Calculated properties

Formula, Space group, Theory, Volume [Å³/atom], expt.
hexagonal Mg2Ni, -, r2SCAN, 16.7, volume = 17.25 Å³/atom (diffraction)
NbMo6S8, P-1, r2SCAN, 18.7, -
W3PtC2, P-6m2, r2SCAN, 12.1, -
LiGaO2, I41/amd, r2SCAN, 8.7, LiGaO2 (Pna21): volume = 10.75 Å³/atom (diffraction)
Cs2Pt4Ge3Si, P-4m2, r2SCAN, 26.2, -
CdSb2O6, P321, r2SCAN, 12.4, -
CuAl2-type Ta2Ni, -, r2SCAN, 15.4, volume = 15.69 Å³/atom (diffraction)
La12AlGe8Si3, Amm2, r2SCAN, 26.9, -